First-principles data

Formula & Space group & Functional & V/N [A^3/atom] & lab value \\
\hline
cubic OsAl$_{31}$ & Pm$\bar{3}$m & r2SCAN meta-GGA & 15.8 & - \\
Nb$_{6}$Ni$_{16}$Si$_{7}$ G phase & - & r2SCAN meta-GGA & 12.0 & - \\
monoclinic Cs$_{3}$Bi$_{7}$Se$_{12}$ & Cm & r2SCAN+rVV10 & 33.1 & volume 33.29 Å³/atom (293 K, diffraction) \\
orthorhombic CdGaON & Pca2$_{1}$ & r2SCAN+rVV10 & 13.3 & - \\
triclinic C$_{4}$N$_{5}$S$_{3}$ & P$\bar{1}$ & r2SCAN+rVV10 & 13.7 & C4N5S3 (P21/c): volume 13.66 Å³/atom (293 K, diffraction) \\
NdGaSi & I41md & r2SCAN+rVV10 & 20.9 & - \\
HfRhGe & Pnma & r2SCAN meta-GGA & 16.3 & - \\
monoclinic Mn$_{4}$Fe$_{2}$Ga$_{3}$ & C2/m & r2SCAN meta-GGA & 13.6 & - \\
Chevrel-phase YMo$_{6}$Se$_{8}$ & - & r2SCAN meta-GGA & 20.6 & - \\
orthorhombic Ba$_{2}$AlSi & Amm2 & r2SCAN meta-GGA & 34.8 & - \\
cubic Hf$_{6}$Rh$_{7}$Ga$_{16}$ & Fm$\bar{3}$m & r2SCAN meta-GGA & 15.8 & - \\
monoclinic K$_{2}$Cu$_{2}$ThTe$_{4}$ & C2/m & r2SCAN meta-GGA & 31.3 & - \\
cubic GdMgCu$_{4}$ & F$\bar{4}$3m & r2SCAN meta-GGA & 15.5 & - \\
hexagonal Nb$_{5}$Rh$_{3}$ & P6$_{3}$/mcm & r2SCAN meta-GGA & 16.9 & - \\
monoclinic Mg$_{2}$GaSbN$_{4}$ & Pc & r2SCAN meta-GGA & 12.9 & - \\
orthorhombic Ti$_{2}$ZnN & Cmcm & r2SCAN+rVV10 & 12.5 & - \\